DFT results

1. monoclinic NbTaCaO6 (Cm, no. 8): r2SCAN+rVV10 (remark: doubtful) directional harmonic mean hole mass ⟨1/m_h*⟩⁻¹ 1.459 m_0
2. CsSrSb (P4/nmm): HSE06 volume per atom 48.5 Å^3/atom
3. trigonal Hg3Cd3S4Se2 (P3m1, no. 156): HSE06 ΔE_f -0.53 eV per atom
4. monoclinic AgSb3S6 (C2/m, no. 12): PBEsol shear modulus (VRH average) 16.46 GPa, modulus of elasticity (Hill average) 44.02 GPa, Poisson's ratio (Hill) 0.337, polycrystalline longitudinal sound velocity 3.637 km s⁻¹, isotropic aggregate V_S 1.803 km s⁻¹, Debye temperature from elastic constants 215.6 K
5. C15 NbCr2 (Fd-3m), -1.6% uniaxial strain along [001]: HSE06 volume per atom 13.5 Å^3/atom; vs measured: unstrained NbCr2 (Fd-3m): volume = 14.13 Å³/atom (diffraction)
6. cubic Sr4LiB3N6 (Im-3m, no. 229): HLE16 average electronic part of the relative permittivity 3.543, long-wavelength refractive index n_∞ averaged over polarisation directions 1.882, birefringence n_∥ − n_⊥ relative to the optic axis 0.000
7. ZrTiVO (Immm): LDA calculated bandgap 0.00 eV
8. InAl2B2As5 (R3m): PET-OMat-S (machine-learned potential) (remark: without LO-TO splitting) maximum zone-center phonon frequency (no LO-TO splitting) 613 cm-1
9. LuSnSbO6 (P312): r2SCAN+D3(BJ) CBM effective mass 0.34 m_0
10. TiPdGe (P-6m2): r2SCAN basal-plane resistivity scaling figure of merit (ρ_0λ) 32.35 10⁻¹⁶ Ω m², ρ_0λ along c 8.947 10⁻¹⁶ Ω m²
11. trigonal V2Ta4C3 (P3m1, no. 156): HSE12s+SOC mean density of states in a window of roughly ±0.2 eV centred on E_F 0.136 states/eV per atom
12. Zn3V2O8 (P-1), at 5 GPa: PBEsol lowest optical-branch frequency at the BZ center (negative for an imaginary mode) 34.19 cm-1
13. monoclinic GaAl2Zn6V3 (C2/m, no. 12), -0.75% isotropic strain within the (001) plane: PET-OMat-S (machine-learned potential) (remark: without LO-TO splitting) maximum zone-center phonon frequency (no LO-TO splitting) 336 cm-1
14. tetragonal ZnAgAsS4 (I-4, no. 82): PBEsol lowest optical-branch frequency at the BZ center (negative for an imaginary mode) 58.54 cm-1, average electronic part of the relative permittivity 8.649, long-wavelength refractive index n_∞ averaged over polarisation directions 2.941, birefringence n_∥ − n_⊥ relative to the optic axis -0.022
15. monoclinic Li2TeIBr5 (Cm, no. 8), uniaxial strain ε = -1% along [100]: HSE06+D3 maximum first-shell I–neighbour separation r_max 3.040 Å, mean transverse strain ε_trans 0.255 %
16. tetragonal Cu2ZrSc3 (P4/mmm, no. 123), +2.4% isotropic strain within the (001) plane: r2SCAN+D3(BJ)+SOC mean density of states in a window of roughly ±0.2 eV centred on E_F 0.828 states/eV per atom, mean in-plane normal stress in the tension-positive convention 3.401 GPa